First-principles data

crystal  symmetry  case  functional  remark  result  lab value
LiInTe2  R3m  -  mBJ  -  hole conductivity effective mass (directional harmonic mean) 0.550 m_e  -
RuCo2Al  Fm-3m  -  PBEsol  -  net spin moment 1.0 μB/atom  -
W3VS8  Pmm2  +1.6% uniaxial strain along [100]  GFN1-xTB (tight binding)  -  average volume per atom 17 Å³/atom  -
Fe3Co2Pd  P4/mmm  -  LDA  -  net spin moment 2.0 μB/atom  -
AlGaHfMoO8  Cm  (010) plane strained biaxially by -2.4%  GLLB-SC  doubtful  effective mass of electrons 2.25 m_e  -
HfTiWC  P-6m2  -  PBEsol  -  electronic DOS in a window of about ±0.2 eV centered on the Fermi energy 0.973 states/eV per atom  -
Mo2S3Se  P3m1  +3.6% shear deformation between [11-20] and [0001]  r2SCAN  -  hole conductivity effective mass (directional harmonic mean) 0.732 m_e  -
NaInO2  R-3m  (0001) plane strained biaxially by +2.4%  PBEsol  -  calculated band gap 1.9 eV  unstrained NaInO2 (R-3m): band gap = 3.9 eV (powder)
Ag3CuI4  R-3m  -  GFN1-xTB (tight binding)  -  effective mass of electrons 0.26 m_e  -
ScZnInO4  R3m  ε = -2.4% along [11-20], all other strain components zero  SevenNet-l3i5+D3(BJ) (machine-learned potential)  without LO-TO splitting  maximum zone-center phonon frequency (no LO-TO splitting) 632 cm⁻¹  -
Cr2CN  P-6m2  uniaxial strain ε = -4.5% along [0001]  RPBE  -  calculated band gap 0.0 eV  -
YTaBr7Cl  P1  (100) plane strained biaxially by +1.2%  PBE+D3(BJ)  -  a-axis lattice constant 6.483 Å; lattice parameter b 6.627 Å; unit-cell edge length c 7.873 Å; crystal density 4.413 g/cm^3; mean nearest-neighbour distance 2.537 Å; shortest Cl–neighbor distance in the first coordination shell 2.404 Å  -
GeSi3O8  P2/m  -  PBE  -  mean distance between the germanium site and the 6 closest atoms 1.888 Å  -
ω-Ti  -  -  rVV10  -  average volume per atom 17 Å³/atom  Ti (P63/mmc): volume = 17.66 Å³/atom (diffraction)
Cd4SSe2Te  P3m1  ordered, space group P3m1, 40% unlike pairs  PBEsol  -  average volume per atom 29 Å³/atom  -
MoSiC2  P63mc  (0001) plane strained biaxially by +1%  PBE  -  calculated band gap 0.0 eV  -